Calculated properties

Crystal, Symmetry, System, Theory, Remark, Result, lab value
Cu5V2O8, P-1, temperature: 300, r2SCAN+U, without scattering by spins, "lattice thermal conductivity along the most conductive direction at 300 K (BTE, r2SCAN+U) 1.84 W/m-K; κ_l,avg (300 K, isotopically pure, BTE, r²SCAN+U) 1.26 W/m-K; r2SCAN+U phonon thermal conductivity in the a direction at 300 K from Boltzmann transport theory 1.31 W/m-K; lattice thermal conductivity along the b axis at 300 K (BTE, r2SCAN+U) 1.38 W/m-K; c-axis lattice thermal conductivity at 300 K from the Boltzmann transport equation with r2SCAN+U 1.39 W/m-K", -
Cu3TiTa3O11, R-3c, temperature: 300, r2SCAN+U, -, "lattice thermal conductivity along the most conductive direction at 300 K (BTE, r2SCAN+U) 1.69 W/m-K; κ_l,avg (300 K, isotopically pure, BTE, r²SCAN+U) 1.59 W/m-K; four-phonon contribution to the total scattering rate of heat-carrying phonons at 300 K (BTE, r2SCAN+U) 28.0 %; thermal-conductivity-weighted median phonon mean free path Λ_50 at 300 K (Boltzmann transport, r2SCAN with Hubbard U) 1.6 nm; r2SCAN+U phonon thermal conductivity in the a direction at 300 K from Boltzmann transport theory 1.52 W/m-K; lattice thermal conductivity along the b axis at 300 K (BTE, r2SCAN+U) 1.52 W/m-K", -
LiCuO2, C2/m, temperature: 300, r2SCAN+U, -, "lattice thermal conductivity along the most conductive direction at 300 K (BTE, r2SCAN+U) 33.27 W/m-K; κ_l,avg (300 K, isotopically pure, BTE, r²SCAN+U) 15.74 W/m-K; four-phonon contribution to the total scattering rate of heat-carrying phonons at 300 K (BTE, r2SCAN+U) 15.0 %; thermal-conductivity-weighted median phonon mean free path Λ_50 at 300 K (Boltzmann transport, r2SCAN with Hubbard U) 15.9 nm; r2SCAN+U phonon thermal conductivity in the a direction at 300 K from Boltzmann transport theory 6.12 W/m-K; lattice thermal conductivity along the b axis at 300 K (BTE, r2SCAN+U) 33.27 W/m-K", -
CuHg3O4, P-4, temperature: 300, r2SCAN+U, without scattering by spins, "lattice thermal conductivity along the most conductive direction at 300 K (BTE, r2SCAN+U) 2.10 W/m-K; κ_l,avg (300 K, isotopically pure, BTE, r²SCAN+U) 1.64 W/m-K; r2SCAN+U phonon thermal conductivity in the a direction at 300 K from Boltzmann transport theory 2.10 W/m-K; lattice thermal conductivity along the b axis at 300 K (BTE, r2SCAN+U) 2.10 W/m-K; c-axis lattice thermal conductivity at 300 K from the Boltzmann transport equation with r2SCAN+U 0.69 W/m-K", -
rocksalt NiO, -, temperature: 300, r2SCAN+U, without scattering by spins, "lattice thermal conductivity along the most conductive direction at 300 K (BTE, r2SCAN+U) 41.90 W/m-K; κ_l,avg (300 K, isotopically pure, BTE, r²SCAN+U) 43.61 W/m-K; r2SCAN+U phonon thermal conductivity in the a direction at 300 K from Boltzmann transport theory 41.90 W/m-K; lattice thermal conductivity along the b axis at 300 K (BTE, r2SCAN+U) 41.90 W/m-K; c-axis lattice thermal conductivity at 300 K from the Boltzmann transport equation with r2SCAN+U 41.90 W/m-K", "thermal conductivity 20 W/(m K) (ceramic, 300 K, 11.5% porosity), thermal conductivity 30 W/(m K) (300 K)"
Lu2BiGa3Mo2O12, I4_1/acd, temperature: 300, r2SCAN+U, without scattering by spins, "lattice thermal conductivity along the most conductive direction at 300 K (BTE, r2SCAN+U) 3.51 W/m-K; κ_l,avg (300 K, isotopically pure, BTE, r²SCAN+U) 3.35 W/m-K; r2SCAN+U phonon thermal conductivity in the a direction at 300 K from Boltzmann transport theory 3.27 W/m-K; lattice thermal conductivity along the b axis at 300 K (BTE, r2SCAN+U) 3.27 W/m-K; c-axis lattice thermal conductivity at 300 K from the Boltzmann transport equation with r2SCAN+U 3.51 W/m-K", -
paramontroseite VO2, Pnma, temperature: 300, r2SCAN+U, without scattering by spins, "lattice thermal conductivity along the most conductive direction at 300 K (BTE, r2SCAN+U) 17.08 W/m-K; κ_l,avg (300 K, isotopically pure, BTE, r²SCAN+U) 11.68 W/m-K; r2SCAN+U phonon thermal conductivity in the a direction at 300 K from Boltzmann transport theory 9.95 W/m-K; lattice thermal conductivity along the b axis at 300 K (BTE, r2SCAN+U) 17.08 W/m-K; c-axis lattice thermal conductivity at 300 K from the Boltzmann transport equation with r2SCAN+U 7.99 W/m-K", "VO2 (P21/c): thermal conductivity 3.5 W/(m K) (polycrystal, 99% dense, 295 K, laser flash)"
Pt2TiO6, P321, temperature: 300, r2SCAN+U, -, "lattice thermal conductivity along the most conductive direction at 300 K (BTE, r2SCAN+U) 33.35 W/m-K; κ_l,avg (300 K, isotopically pure, BTE, r²SCAN+U) 27.35 W/m-K; four-phonon contribution to the total scattering rate of heat-carrying phonons at 300 K (BTE, r2SCAN+U) 2.6 %; thermal-conductivity-weighted median phonon mean free path Λ_50 at 300 K (Boltzmann transport, r2SCAN with Hubbard U) 172.9 nm; r2SCAN+U phonon thermal conductivity in the a direction at 300 K from Boltzmann transport theory 23.86 W/m-K; lattice thermal conductivity along the b axis at 300 K (BTE, r2SCAN+U) 23.86 W/m-K", -
NiO2, Fd-3m, temperature: 300, r2SCAN+U, -, "lattice thermal conductivity along the most conductive direction at 300 K (BTE, r2SCAN+U) 95.99 W/m-K; κ_l,avg (300 K, isotopically pure, BTE, r²SCAN+U) 106.63 W/m-K; four-phonon contribution to the total scattering rate of heat-carrying phonons at 300 K (BTE, r2SCAN+U) 2.0 %; thermal-conductivity-weighted median phonon mean free path Λ_50 at 300 K (Boltzmann transport, r2SCAN with Hubbard U) 198.7 nm; r2SCAN+U phonon thermal conductivity in the a direction at 300 K from Boltzmann transport theory 95.99 W/m-K; lattice thermal conductivity along the b axis at 300 K (BTE, r2SCAN+U) 95.99 W/m-K", -
Bi3Ni2MnO3(PO4)3, P-1, temperature: 300, r2SCAN+U, without scattering by spins, "lattice thermal conductivity along the most conductive direction at 300 K (BTE, r2SCAN+U) 3.43 W/m-K; κ_l,avg (300 K, isotopically pure, BTE, r²SCAN+U) 3.00 W/m-K; r2SCAN+U phonon thermal conductivity in the a direction at 300 K from Boltzmann transport theory 2.82 W/m-K; lattice thermal conductivity along the b axis at 300 K (BTE, r2SCAN+U) 3.04 W/m-K; c-axis lattice thermal conductivity at 300 K from the Boltzmann transport equation with r2SCAN+U 2.98 W/m-K", -
NaCuO2, C2/m, temperature: 300, r2SCAN+U, -, "lattice thermal conductivity along the most conductive direction at 300 K (BTE, r2SCAN+U) 39.99 W/m-K; κ_l,avg (300 K, isotopically pure, BTE, r²SCAN+U) 18.69 W/m-K; four-phonon contribution to the total scattering rate of heat-carrying phonons at 300 K (BTE, r2SCAN+U) 13.6 %; thermal-conductivity-weighted median phonon mean free path Λ_50 at 300 K (Boltzmann transport, r2SCAN with Hubbard U) 24.7 nm; r2SCAN+U phonon thermal conductivity in the a direction at 300 K from Boltzmann transport theory 6.27 W/m-K; lattice thermal conductivity along the b axis at 300 K (BTE, r2SCAN+U) 39.99 W/m-K", -
BeCoCr4O8, F-43m, temperature: 300, r2SCAN+U, without scattering by spins, "lattice thermal conductivity along the most conductive direction at 300 K (BTE, r2SCAN+U) 21.21 W/m-K; κ_l,avg (300 K, isotopically pure, BTE, r²SCAN+U) 21.45 W/m-K; r2SCAN+U phonon thermal conductivity in the a direction at 300 K from Boltzmann transport theory 21.21 W/m-K; lattice thermal conductivity along the b axis at 300 K (BTE, r2SCAN+U) 21.21 W/m-K; c-axis lattice thermal conductivity at 300 K from the Boltzmann transport equation with r2SCAN+U 21.21 W/m-K", -
Fe2VF6, P4_2/mnm, "temperature: 300, grain: 50", r2SCAN+U, without scattering by spins, "lattice thermal conductivity along the most conductive direction at 300 K (BTE, r2SCAN+U) 11.18 W/m-K; κ_l,avg (300 K, isotopically pure, BTE, r²SCAN+U) 8.95 W/m-K; r2SCAN+U phonon thermal conductivity in the a direction at 300 K from Boltzmann transport theory 7.78 W/m-K; lattice thermal conductivity along the b axis at 300 K (BTE, r2SCAN+U) 7.78 W/m-K; c-axis lattice thermal conductivity at 300 K from the Boltzmann transport equation with r2SCAN+U 11.18 W/m-K", -
murdochite (PbCu6O8), -, "temperature: 300, grain: 50", r2SCAN+U, without scattering by spins, "lattice thermal conductivity along the most conductive direction at 300 K (BTE, r2SCAN+U) 15.59 W/m-K; κ_l,avg (300 K, isotopically pure, BTE, r²SCAN+U) 15.86 W/m-K; r2SCAN+U phonon thermal conductivity in the a direction at 300 K from Boltzmann transport theory 15.59 W/m-K; lattice thermal conductivity along the b axis at 300 K (BTE, r2SCAN+U) 15.59 W/m-K; c-axis lattice thermal conductivity at 300 K from the Boltzmann transport equation with r2SCAN+U 15.59 W/m-K", -
NiAl2O4, Imma, temperature: 300, r2SCAN+U+rVV10, without scattering by spins, "lattice thermal conductivity along the most conductive direction at 300 K (BTE, r2SCAN+U) 40.86 W/m-K; κ_l,avg (300 K, isotopically pure, BTE, r²SCAN+U) 41.43 W/m-K; r2SCAN+U phonon thermal conductivity in the a direction at 300 K from Boltzmann transport theory 40.85 W/m-K; lattice thermal conductivity along the b axis at 300 K (BTE, r2SCAN+U) 40.86 W/m-K; c-axis lattice thermal conductivity at 300 K from the Boltzmann transport equation with r2SCAN+U 39.45 W/m-K", -
CuPd3O4, Pnnm, temperature: 300, r2SCAN+U, without scattering by spins, "lattice thermal conductivity along the most conductive direction at 300 K (BTE, r2SCAN+U) 56.62 W/m-K; κ_l,avg (300 K, isotopically pure, BTE, r²SCAN+U) 58.87 W/m-K; r2SCAN+U phonon thermal conductivity in the a direction at 300 K from Boltzmann transport theory 52.32 W/m-K; lattice thermal conductivity along the b axis at 300 K (BTE, r2SCAN+U) 54.52 W/m-K; c-axis lattice thermal conductivity at 300 K from the Boltzmann transport equation with r2SCAN+U 56.62 W/m-K", -
RbNi2GaO6, C2/m, temperature: 300, r2SCAN+U, -, "lattice thermal conductivity along the most conductive direction at 300 K (BTE, r2SCAN+U) 17.68 W/m-K; κ_l,avg (300 K, isotopically pure, BTE, r²SCAN+U) 12.67 W/m-K; four-phonon contribution to the total scattering rate of heat-carrying phonons at 300 K (BTE, r2SCAN+U) 9.9 %; thermal-conductivity-weighted median phonon mean free path Λ_50 at 300 K (Boltzmann transport, r2SCAN with Hubbard U) 24.5 nm; r2SCAN+U phonon thermal conductivity in the a direction at 300 K from Boltzmann transport theory 17.33 W/m-K; lattice thermal conductivity along the b axis at 300 K (BTE, r2SCAN+U) 17.68 W/m-K", -
Mg4VO5, R-3m, temperature: 300, r2SCAN+U, without scattering by spins, "lattice thermal conductivity along the most conductive direction at 300 K (BTE, r2SCAN+U) 31.35 W/m-K; κ_l,avg (300 K, isotopically pure, BTE, r²SCAN+U) 29.35 W/m-K; r2SCAN+U phonon thermal conductivity in the a direction at 300 K from Boltzmann transport theory 31.35 W/m-K; lattice thermal conductivity along the b axis at 300 K (BTE, r2SCAN+U) 31.35 W/m-K; c-axis lattice thermal conductivity at 300 K from the Boltzmann transport equation with r2SCAN+U 17.84 W/m-K", -
delafossite CuAlO2, R-3m, "temperature: 300, grain: 20", r2SCAN+U, -, "lattice thermal conductivity along the most conductive direction at 300 K (BTE, r2SCAN+U) 72.97 W/m-K; κ_l,avg (300 K, isotopically pure, BTE, r²SCAN+U) 62.55 W/m-K; four-phonon contribution to the total scattering rate of heat-carrying phonons at 300 K (BTE, r2SCAN+U) 8.7 %; thermal-conductivity-weighted median phonon mean free path Λ_50 at 300 K (Boltzmann transport, r2SCAN with Hubbard U) 81.7 nm; r2SCAN+U phonon thermal conductivity in the a direction at 300 K from Boltzmann transport theory 55.95 W/m-K; lattice thermal conductivity along the b axis at 300 K (BTE, r2SCAN+U) 55.95 W/m-K", "thermal conductivity 3.5 W/(m K) (delafossite, 298 K, bulk material)"
KCuO2, Pmmm, temperature: 300, r2SCAN+U, -, "lattice thermal conductivity along the most conductive direction at 300 K (BTE, r2SCAN+U) 30.74 W/m-K; κ_l,avg (300 K, isotopically pure, BTE, r²SCAN+U) 13.31 W/m-K; four-phonon contribution to the total scattering rate of heat-carrying phonons at 300 K (BTE, r2SCAN+U) 15.4 %; thermal-conductivity-weighted median phonon mean free path Λ_50 at 300 K (Boltzmann transport, r2SCAN with Hubbard U) 11.2 nm; r2SCAN+U phonon thermal conductivity in the a direction at 300 K from Boltzmann transport theory 30.74 W/m-K; lattice thermal conductivity along the b axis at 300 K (BTE, r2SCAN+U) 3.61 W/m-K", -
Lu2MoO6, P2/c, temperature: 300, r2SCAN+U, -, "lattice thermal conductivity along the most conductive direction at 300 K (BTE, r2SCAN+U) 5.21 W/m-K; κ_l,avg (300 K, isotopically pure, BTE, r²SCAN+U) 4.37 W/m-K; four-phonon contribution to the total scattering rate of heat-carrying phonons at 300 K (BTE, r2SCAN+U) 4.7 %; thermal-conductivity-weighted median phonon mean free path Λ_50 at 300 K (Boltzmann transport, r2SCAN with Hubbard U) 42.7 nm; r2SCAN+U phonon thermal conductivity in the a direction at 300 K from Boltzmann transport theory 3.79 W/m-K; lattice thermal conductivity along the b axis at 300 K (BTE, r2SCAN+U) 5.21 W/m-K", -
SmMoO3, Pnma, temperature: 300, r2SCAN+U, without scattering by spins, "lattice thermal conductivity along the most conductive direction at 300 K (BTE, r2SCAN+U) 4.80 W/m-K; κ_l,avg (300 K, isotopically pure, BTE, r²SCAN+U) 4.13 W/m-K; r2SCAN+U phonon thermal conductivity in the a direction at 300 K from Boltzmann transport theory 3.82 W/m-K; lattice thermal conductivity along the b axis at 300 K (BTE, r2SCAN+U) 4.80 W/m-K; c-axis lattice thermal conductivity at 300 K from the Boltzmann transport equation with r2SCAN+U 3.60 W/m-K", -
Ni6PtO8, Fm-3m, temperature: 300, r2SCAN+U, without scattering by spins, "lattice thermal conductivity along the most conductive direction at 300 K (BTE, r2SCAN+U) 17.22 W/m-K; κ_l,avg (300 K, isotopically pure, BTE, r²SCAN+U) 17.45 W/m-K; r2SCAN+U phonon thermal conductivity in the a direction at 300 K from Boltzmann transport theory 17.22 W/m-K; lattice thermal conductivity along the b axis at 300 K (BTE, r2SCAN+U) 17.22 W/m-K; c-axis lattice thermal conductivity at 300 K from the Boltzmann transport equation with r2SCAN+U 17.22 W/m-K", -
CrBO3, R-3c, temperature: 300, r2SCAN+U, without scattering by spins, "lattice thermal conductivity along the most conductive direction at 300 K (BTE, r2SCAN+U) 50.98 W/m-K; κ_l,avg (300 K, isotopically pure, BTE, r²SCAN+U) 50.56 W/m-K; r2SCAN+U phonon thermal conductivity in the a direction at 300 K from Boltzmann transport theory 50.98 W/m-K; lattice thermal conductivity along the b axis at 300 K (BTE, r2SCAN+U) 50.98 W/m-K; c-axis lattice thermal conductivity at 300 K from the Boltzmann transport equation with r2SCAN+U 46.41 W/m-K", -